DFT results

| crystal | space group | case | observed | method | remark | electron affinity χ [eV] |
|---|---|---|---|---|---|---|
| Ca2 F6 Pb1 | P-3m1 | (10-10) facet, 10.3 Å thick film | - | PBE0@PBE | - | 1.34 |
| Sb2 Se1 Te2 | R3m | 2D form, 2-layer | - | PBE+D3(BJ) | doubtful | 4.07 |
| SiP (silicon phosphide) | - | 2D form | - | HSE | - | 3.63 |
| HCdOCl | P63mc | (11-20) surface, 9.1 Å film | - | GGA-PBE | - | 4.04 |
| alpha-GeSe | Pnma | sheet, 2 layers | GeSe (Pnma): electron affinity 4.27 eV (ionisation energy less the band gap) | rev-vdW-DF2 | - | 3.73 |
| Ga2 S1 Se1 | P-3m1 | 2D form, 3-layer | - | PBEsol+D3(BJ) | doubtful | 4.09 |
| C1 Si1 Sn2 | P3m1 | (11-20) facet, 3.9 Å thick film | - | GGA-PBE | - | 4.13 |
| Pb4TeSSe2 | P4mm | (110) surface, 12.3 Å film | - | GGA-PBE | - | 3.66 |